Simulation summary

With DFT-PBEsol, we obtain for TiMoRu3Ir3 in P4mm (remark: without LO-TO splitting) an ω_max(Γ) of 257 cm-1. With DFT (r2SCAN), we obtain for LaEuPo2 in P4/mmm (remark: without LO-TO splitting) an ω_max(Γ) of 123 cm-1. With DFT-PBEsol, we obtain for LaSi3 in Pmmn (remark: without LO-TO splitting) an ω_max(Γ) of 333 cm-1. With AM05, we obtain for YPdP in P63/mmc (remark: without LO-TO splitting) an ω_max(Γ) of 326 cm-1. Calculations on MnAl5 in P-62m with PET-OMat-S (machine-learned potential) (remark: without LO-TO splitting) yield an ω_max(Γ) of 415 cm-1. With SevenNet-0+D3(BJ) (machine-learned potential), we obtain for Ga4PAsSb2 in Pmm2 (+0.75% uniaxial strain along [010]) (remark: without LO-TO splitting) an ω_max(Γ) of 312 cm-1. With DFT (r2SCAN), we obtain for Pb2FeWO6 in Fm-3m (remark: without LO-TO splitting) an ω_max(Γ) of 768 cm-1. Calculations on Cs3NaMoWO8 in P3m1 (-1% biaxial strain in the (0001) plane) with DFT-PBEsol (remark: without LO-TO splitting) yield an ω_max(Γ) of 926 cm-1. Calculations on In4BiSb3 in P-43m with optB88-vdW (remark: without LO-TO splitting) yield an ω_max(Γ) of 158 cm-1. Calculations on D019 Fe3Ga in P63/mmc (+0.8% uniaxial strain along [0001]) with DFT-PBEsol (remark: without LO-TO splitting) yield an ω_max(Γ) of 304 cm-1. With GFN1-xTB (tight binding), we obtain for Ag2ZnCl4 in I-42m (remark: without LO-TO splitting) an ω_max(Γ) of 264 cm-1. With DFT-PBEsol, we obtain for Al7P3Bi2Sb2 in R3m (remark: without LO-TO splitting) an ω_max(Γ) of 427 cm-1. Calculations on ZnMoN2 in P63/mmc with PBEsol+U (remark: without LO-TO splitting) yield an ω_max(Γ) of 753 cm-1. With hybrid DFT (HSE06), we obtain for B2 CoGa in Pm-3m (remark: without LO-TO splitting) an ω_max(Γ) of 241 cm-1. With DFT (r2SCAN), we obtain for CuGaC4N4 in P-43m (+1.5% uniaxial strain along [111], other dimensions held) (remark: without LO-TO splitting) an ω_max(Γ) of 2273 cm-1. Calculations on PtCu2Al in F-43m with EAM (force field) (remark: without LO-TO splitting) yield an ω_max(Γ) of 287 cm-1. Calculations on Cs2Rb2OIBr in I4mm with DFT-PBEsol (remark: without LO-TO splitting) yield an ω_max(Γ) of 238 cm-1. In experiments on unstrained AgInSe2 (I-42d), the highest zone-centre phonon is 219 cm⁻¹ (single crystal, polarised far-infrared reflectivity at room temperature). Calculations on AgInSe2 in R-3m (+1.5% uniaxial strain along [1-100]) with DFT (r2SCAN) (remark: without LO-TO splitting) yield an ω_max(Γ) of 179 cm-1. With Tersoff (force field), we obtain for Ge3Si2 in R-3m (+3% biaxial strain in the (0001) plane) (remark: without LO-TO splitting) an ω_max(Γ) of 459 cm-1. With hybrid DFT (HSE06), we obtain for TiNbMoZn in P4mm (-1% uniaxial strain along [001]) (remark: without LO-TO splitting) an ω_max(Γ) of 288 cm-1. With SevenNet-l3i5 (machine-learned potential), we obtain for germanium ditelluride in P-3m1 (on the lattice of PtTe2) (remark: without LO-TO splitting) an ω_max(Γ) of 162 cm-1. Calculations on BaLuCuSe3 in Cmcm with PET-MAD-S 1.6 (machine-learned potential) (remark: without LO-TO splitting) yield an ω_max(Γ) of 194 cm-1. With DFT-PBEsol, we obtain for BeO2 in Pa-3 (+1% biaxial strain in the (001) plane) (remark: without LO-TO splitting) an ω_max(Γ) of 934 cm-1. Calculations on Zn2CdTeO6 in R3 with DFT-PBEsol (remark: without LO-TO splitting) yield an ω_max(Γ) of 672 cm-1.